First-principles data

Formula; Space group; Case; Functional; Remark; Result; observed
tetragonal Ag1 N1 Ti2 Zr1; P4/mmm, no. 123; +2% uniaxial strain parallel to [110]; PET-OMAD-S (machine-learned potential); -; lowest zone-center optical phonon frequency (negative if imaginary) 121.0 1/cm; -
rhombohedral ordered MgAl1.5In0.5Se4; R-3m, no. 166; -; PBEsol; doubtful; "average electronic part of the relative permittivity 7.342; direction-averaged n(0) 2.709"; -
orthorhombic Au1 Cu1 Sn8; C222, no. 21; -; SevenNet-l3i5 (machine-learned potential); -; K0 48 GPa; -
trigonal Cd3 Hg2 Mg1 S6; P3m1, no. 156; -0.8% uniaxial strain parallel to [11-20]; SevenNet-l3i5+D3(BJ) (machine-learned potential); -; average volume per atom 25.0 Å³/atom; -
monoclinic Ba1 S3 Ti1; C2/m, no. 12; lattice fixed to that of BaHfS3; HSE06; -; theoretical direct band gap 0.922 eV; unstrained Ba1 S3 Ti1 (quasi-1D hexagonal, P63cm): band gap 0.35 eV (polarised infrared transmission)
trigonal ordered Mg0.125Zn0.875S0.875Se0.125; P3m1, no. 156; -; LDA; doubtful: it includes the strain energy of another functional's geometry; formation enthalpy -0.91 eV atom⁻¹; -
orthorhombic Cu1 P3 Si2; Imm2, no. 44; under 3 GPa pressure; PBE0; -; theoretical bandgap 0.96 eV; -
monoclinic Ga1 O8 P1 V2; C2/m, no. 12; -; PBEsol; -; "vL (polycrystal) 5.835 km s⁻¹; polycrystalline transverse sound velocity 2.849 km s⁻¹; ΘD (elastic) 429.8 K"; -